First-principles data

PBE+D4 gives Cd2Cl3Br (P3m1, no. 156) a hole eff. mass (directional harmonic avg.) of 1.081 m₀.

GGA-PBE predicts that HfSn3O8 (Pm, no. 6) (uniaxially strained by -0.8% along [100]) has a strain-induced change in total energy of 0.054 meV atom⁻¹ and an axial stress under uniaxial loading (tensile positive) of -0.055 GPa.

GGA-PBEsol gives TaNb3C4 (C2/m, no. 12) (at the lattice parameters of TaNb3N4) a mean density of states in a window of roughly ±0.2 eV centred on EF of 0.337 states/eV per atom.

GGA-PBE predicts that HfN (hafnium mononitride) (P63/mmc, no. 194) (uniaxially strained by -1.6% along [0001]) has a mean density of states in a window of roughly ±0.2 eV centred on EF of 0.245 states/eV per atom, a strain-induced change in total energy of 4.984 meV atom⁻¹ and an axial stress under uniaxial loading (tensile positive) of -8.420 GPa.

GGA-PBEsol predicts that ZB indium(III) phosphide ((001) in-plane biaxial strain of -0.5%) has a theoretical smallest direct gap of 0.352 eV. In the lab, unstrained InP (sphalerite, F-43m) shows a band gap of 1.35 eV (at Γ).

GGA-PBE predicts that Ga2CO (P-6m2, no. 187) (at the lattice parameters of Al2CO) has a nearest-neighbor distance averaged over all atoms of 2.006 Å and a ⟨dNN⟩ (Ga site, 5-fold coordination) of 2.022 Å.

GGA-PBE predicts that LuNi2Si2 (I4/mmm) has a mean density of states in a window of roughly ±0.2 eV centred on EF of 0.591 states/eV per atom.

PBE+D3 gives In7AlSb7As (Pm, no. 6) a V/N of 34.2 Å^3/atom.

CHGNet 0.3.0 (machine-learned potential) predicts that LiPt2 (Fd-3m, no. 227) has a min. optical phonon freq. at Γ (imag. as negative) of 23.08 cm⁻¹.

GGA-PBE gives TiO2 (titania) (P42/mnm, no. 136) (at the lattice parameters of GeO2) (remark: without LO-TO splitting) a top zone-centre optical mode of 880 cm⁻¹. In the lab, unstrained TiO2 (rutile, P42/mnm) shows a highest zone-centre phonon of 826 cm⁻¹ (single crystal, B2g mode).

GGA-PBE gives a sheet of WSeS (remark: doubtful) an electron affinity of 3.56 eV.

PBEsol+D3(BJ) predicts that Al3B5N8 (Cm, no. 8) (uniaxially strained by +1% along [100]) (remark: doubtful) has a hole eff. mass (directional harmonic avg.) of 0.707 m₀.

LDA gives GaSb (gallium antimonide) (I-4m2, no. 119) (at 0.5 GPa) a theoretical energy band gap of 0.00 eV. In the lab, GaSb (F-43m) at ambient pressure shows a band gap of 0.8 eV (80 K, optical absorption edge).

LDA gives KMnF3 (P4/mmm) (on the lattice of KFeF3) a largest local spin magnetic moment μ_spin of 4.464 μ_B. As measured, unstrained KMnF3 (Pnma) has an ordered moment of 4.8 μB (for Mn, 10 K, neutron powder diffraction).

PW91 predicts that beta-manganese dioxide ((001) in-plane biaxial strain of +2.4%) has a theoretical energy band gap of 0.00 eV. When unstrained MnO2 (β, P42/mnm) is measured, the band gap is 0.26 eV.

r²SCAN gives 2H-silicon carbide (P63mc, no. 186) (remark: doubtful: it includes the strain energy of another functional's geometry) an energy relative to the R3m phase of 3.96 meV atom⁻¹.